Calculated properties

Crystal & Space group & System & Functional & Remark & Result & expt. \\
\hline
TaW₂MoN₄ & P-6m2, No. 187 & - & r²SCAN+SOC & - & mean density of states in a window of roughly ±0.2 eV centred on EF 0.322 states/eV per atom & - \\
Ag₂Cu₂In & R-3m, No. 166 & - & r²SCAN+D4 & doubtful: it includes the strain energy of another functional's geometry & E_f 0.2 eV atom⁻¹ & - \\
Sr₂Pd₆Ge₃ & P31m, No. 157 & K substitutional on Sr, site fraction 1/6 & DFT (r2SCAN) & - & mean density of states in a window of roughly ±0.4 eV centred on EF 0.470 states/eV per atom & - \\
ordered Zn₀.₂₅Cd₀.₇₅SiAs₂ & C2, No. 5 & - & PET-OMat-S (machine-learned potential) & - & Voigt–Reuss–Hill shear modulus 32.51 GPa; polycrystalline Young's modulus (Hill) 82.54 GPa; highest zone-center phonon frequency of the computed cell 379.2 cm^-1; enthalpy of mixing ΔH_mix from the I-42d end members ZnSiAs₂ and CdSiAs₂ 8.265 meV per atom; νH 0.270; polycrystalline P-wave velocity 4.642 km s⁻¹ & - \\
TiCoGe & P31m, No. 157 & - & DFT (LDA) & - & mean density of states in a window of roughly ±0.4 eV centred on EF 0.808 states/eV per atom; DOS spin polarization near EF 1.21 %; maximum site-projected spin moment 0.086 μB & - \\
Cu₄Zn₃ & I4/mmm, No. 139 & Ga substitutional on Zn (next to 6 Cu and 8 Zn), site fraction 1/15 & HISS & - & mean density of states in a window of roughly ±0.4 eV centred on EF 0.190 states/eV per atom & - \\
ordered CoIn₀.₂Al₀.₈ & P4/mmm, No. 123 & (101)-oriented surface, d_slab = 11.1 Å & DFT (r2SCAN) & - & E_vac − EF 3.9 eV & - \\
ordered CaIn₀.₅Ga₁.₅Al₂ & P-4m2, No. 115 & - & DFT (r2SCAN) & - & a 4.384 Å; lattice parameter c 10.96 Å & - \\
LiNbO3-type MgTiO₃ & R3c, No. 161 & - & PBEsol+DMFT & - & largest persistent d-electron local moment in the paramagnet 0.018 μB; max. d-shell μ_inst 1.171 μB & - \\
Sr₄GaSi₃ & Pmm2, No. 25 & Al substitutional on Si (site 1 of 3), site fraction 1/12 & DFT (PBEsol) & - & mean density of states in a window of roughly ±0.4 eV centred on EF 0.456 states/eV per atom & - \\
La₆IrCo & R-3, No. 148 & - & hybrid DFT (HSE06) & - & mean density of states in a window of roughly ±0.4 eV centred on EF 0.862 states/eV per atom & - \\
SbS₂ & - & Te substitutional on S (next to 1 Sb) in a sheet, site fraction 1/20 & DFT (PBEsol) & doubtful & electron affinity 3.6 eV & - \\
Ho₂CF₂ & - & (11-20)-oriented film, thickness ≈ 7 Å, Y substituted for the outermost Ho & hybrid DFT (HSE06) & - & ionization energy 3.2 eV & - \\
InGaO₃ II & - & As substitutional on Ga, site fraction 1/6 & hybrid DFT (HSE06) & - & substitutional energy 3.9 eV & - \\
ε-In₂S₃ & - & (10-10)-oriented surface, d_slab = 3.8 Å & PBEsol+D3(BJ) & - & electron affinity 4.2 eV & - \\
SrRh₂SiAs & I4mm, No. 107 & - & DFT (r2SCAN) & - & calculated band gap Eg 0.0 eV & - \\
Cu₂ZnSiO₄ & C2/m, No. 12 & - & DFT (PBEsol) & - & Debye temperature from elastic constants 503.9 K & - \\
ordered Hg₀.₂₅Zn₀.₇₅S₀.₂₅Te₀.₇₅ & P3m1, No. 156 & (11-20)-oriented surface, d_slab = 4.2 Å & BEEF-vdW & - & electron affinity 3.5 eV & - \\
UBi₂ & P4/nmm, No. 129 & - & PBEsol+SOC & not the ground state & mean density of states in a window of roughly ±0.4 eV centred on EF 1.779 states/eV per atom; maximum site-projected spin moment 1.551 μB; maximum absolute site-resolved orbital moment m_orb 2.912 μB & ordered moment = 2.1 μB (Cu2Sb type, for U, neutron diffraction) \\
MnFeCoNi & P3m1 & - & PBEsol+DMFT & - & largest persistent d-electron local moment in the paramagnet 0.468 μB; max. d-shell μ_inst 2.101 μB; quasiparticle mass renormalization 1.674 & - \\
BaAsF & C2/m, No. 12 & (010)-oriented surface, d_slab = 4.5 Å & DFT (r2SCAN) & - & average nearest-neighbor distance 2.485 Å; vertical distance between the film's topmost and bottommost nuclei 2.070 Å; shortest nearest-neighbor distance 2.345 Å & - \\
HfNb3C2N2 & Cm & (010) surface, 6.1 Å film & r²SCAN+SOC & doubtful: the cells may differ in a second way, such as a distortion that only some of them made, so their differences needn't come from the stated change & mean density of states in a window of roughly ±0.2 eV centred on EF 0.387 states/eV per atom & - \\
ordered GaP₀.₁₂₅As₀.₅Sb₀.₃₇₅ & Cm, No. 8 & neutral Sb antisite on the As site (site 2 of 4), calculated in a cell of 32 atoms & hybrid DFT (HSE06) & - & average displacement of first-nearest-neighbor atoms away from the defect site 0.112 Å; maximum host-atom displacement 0.145 Å & - \\
roterbärite (CuPdBiSe₃) & - & - & hybrid DFT (HSE06) & - & V/N 24 Å^3/atom & volume = 22.66 Å³/atom (diffraction) \\
AcScO₃ & Imma, No. 74 & neutral Ac antisite on the Sc site, calculated in a cell of 30 atoms & hybrid DFT (HSE06) & - & average displacement of first-nearest-neighbor atoms away from the defect site 0.221 Å; maximum host-atom displacement 0.383 Å & - \\
Na2Li2ZrS3O & Cm & - & MACE-MPA-0+D3(BJ) (machine-learned potential) & - & V/N 17 Å^3/atom & - \\
Sc₃PtC & Imma, No. 74 & neutral Sc vacancy defect (13-fold site), calculated in a cell of 30 atoms & DFT (r2SCAN) & doubtful: a label or description may not fit the structure that was computed & average displacement of first-nearest-neighbor atoms away from the defect site 0.057 Å; maximum host-atom displacement 0.622 Å & - \\
Pd3Ge4 & R-3m & Cd substituting for Pd (next to 7 Ge and 1 Pd), 1 in 12 & PET-OMat-S (machine-learned potential) & - & substitutional energy 1.5 eV & - \\
SrCa₃Mg & Pm-3m, No. 221 & In substitutional on Mg, site fraction 1/6 & r²SCAN+rVV10 & - & mean density of states in a window of roughly ±0.4 eV centred on EF 0.941 states/eV per atom & - \\
Mg2Pd9In & P4/mmm & - & DFT (PBEsol) & - & mean density of states in a window of roughly ±0.4 eV centred on EF 0.835 states/eV per atom & - \\
Sc₂CF₂ MXene & - & - & hybrid DFT (HSE06) & - & elastic stiffness coefficient c44 20.34 GPa; νH 0.171; polycrystalline P-wave velocity 5.357 km s⁻¹; vt (polycrystal) 3.374 km s⁻¹; Debye temperature from elastic constants 466.6 K & - \\
PdCu4Au2 & P-4m2 & - & SevenNet-l3i5 (machine-learned potential) & - & V/N 15 Å^3/atom & - \\